Q: What does EAM (force field) give for iron in Fm3̄m, #225?
A: The V/N is 11.9 Å³/atom.
Experimentally, Fe (Fm-3m) has a volume of 11.58 Å³/atom (diffraction).

Task: estimate the PBEsol result for Al₃ScYN₅ in Imm2, #44.
Answer: V/N 10.3 Å³/atom